DFT results

At the PBE level, Ir (Im-3m) shows a volume per atom of 15 Å³ per atom. Measurements on Ir (Fm-3m) find a volume of 14.15 Å³/atom (diffraction).
At the PET-MAD-S 1.6 (machine-learned potential) level, V2H (I41/amd) (+2% biaxial strain in the (100) plane, other dimensions held) shows an elastic strain energy of 9.892 meV per atom and an avg. in-plane stress (+ = tension) of 8.186 GPa.
According to r2SCAN, Mg$_{6}$S$_{5}$Se (No. 156) (remark: doubtful: it includes the strain energy of another functional's geometry) has an E$_{f}$ of -1.6 eV/atom.
According to PET-OMat-S (machine-learned potential), InBN$_{2}$ (No. 160) (remark: without LO-TO splitting) has a top zone-centre optical mode of 1217 cm-1.
At the r2SCAN level, cubic TiBaO$_{3}$ (No. 221) shows a theoretical direct gap E$_{g}$,dir of 2.377 eV. When it is measured, the band gap is 3.41 eV (thermal gap from high-temperature equilibrium conductivity (above 600 C), conductivity minimum vs PO2).
According to PET-OMat-S (machine-learned potential), Ti$_{3}$ZrSi$_{3}$Ge (No. 6) has a lowest Γ-point phonon frequency excluding acoustic modes (imaginary reported as negative) of 136.3 cm-1.
According to SevenNet-l3i5+D3(BJ) (machine-learned potential), cubic perovskite KMgF3 (Pm-3m) (-0.5% biaxial strain in the (110) plane) has a volume per atom of 13 Å³ per atom. Experimentally, unstrained KMgF3 (Pm-3m) has a volume of 12.70 Å³/atom (diffraction).
At the PBEsol level, WMnO4 (Cmmm, orthorhombic) shows a density of states within about 0.2 eV of the Fermi energy of 0.331 states/eV per atom, a spin polarisation near the Fermi level of 39.09 % and a largest atomic spin magnetic moment of 3.694 μB. Measurements on WMnO4 (wolframite, monoclinic P2/c) find an ordered moment of 4.5 μB (for Mn, 9 K, neutron diffraction).
At the CHGNet 0.3.0 (machine-learned potential) level, Ni$_{2}$GeSi (No. 11) (+1.2% uniaxial strain parallel to [100]) shows an elastic strain energy of 0.383 meV per atom and a stress along the uniaxial loading direction (positive for tension) of 0.706 GPa.
According to MACE-MPA-0 (machine-learned potential), Ruddlesden-Popper Ba2SnO4 (I4/mmm) (-1.5% biaxial strain in the (110) plane) has an elastic strain energy of 5.090 meV per atom and an avg. in-plane stress (+ = tension) of -3.274 GPa.
According to LDA, Sn$_{5}$Si$_{3}$ (No. 1) has a theoretical band gap of 0.0 eV.
At the PBEsol level, Ta6MnCoC8 (C2/m) (+2% biaxial strain in the (100) plane) shows a volume per atom of 10 Å³ per atom.